| Compound | Symmetry | Case | Method | Remark | Result | observed |
|---|---|---|---|---|---|---|
| Lu2S3 | Pnma | on the lattice of Sb2S3 | DFT (LDA) | - | computed smallest direct gap 1.515 eV | - |
| YZrFe2CGe2 | Cm | - | DFT (r2SCAN) | - | density of states within about 0.2 eV of the Fermi level 0.471 states/eV per atom | - |
| Mo2Re2FeCoGa2 | P-4m2 | - | DFT-PBEsol | - | net moment 0.02 μB per atom | - |
| Pb2CdSnTe4 | Cccm | - | DFT-PBEsol | doubtful: it relaxed to a cell whose proportions differ from the given one's by over 8% | energy of formation -0.32 eV per atom | - |
| NbMo2Pt2Al4 | C222 | at 4 GPa | DFT (LDA) | - | computed band gap 0.00 eV | - |
| Na2VS2F | C2/m | at 16 GPa | DFT-PBEsol | - | density of states within about 0.4 eV of the Fermi level 0.299 states/eV per atom; largest spin moment on one atom 0.375 μB | - |
| Au6Zn | R-3 | at 5 GPa | DFT (r2SCAN) | - | density of states within about 0.2 eV of the Fermi level 0.264 states/eV per atom | - |
| Zr3S2Se2Te2 | P3m1 | P3m1 order with 33% unlike pairs | TM | - | density of states within about 0.4 eV of the Fermi level 0.283 states/eV per atom | - |
| lonsdaleite (C) | P6_3/mmc | - | DFT (LDA) | - | volume 5.5 Å³ per atom | volume = 5.56 Å³/atom (diffraction) |
| Hg2Ga2S3Se | R3m | - | r²SCAN+D3(BJ) | - | energy of formation -0.30 eV per atom | - |
| rock-salt SnTe | - | -0.8% uniaxial strain along [001] | OFR2 | - | energy relative to the unstrained cell 0.747 meV/atom; uniaxial stress, positive in tension -1.046 GPa | - |
| Mo3Cr2 | P4/mmm | -1.2% uniaxial strain along [001] | PET-OMat-S (machine-learned potential) | - | energy relative to the unstrained cell 2.264 meV/atom; uniaxial stress, positive in tension -4.308 GPa | - |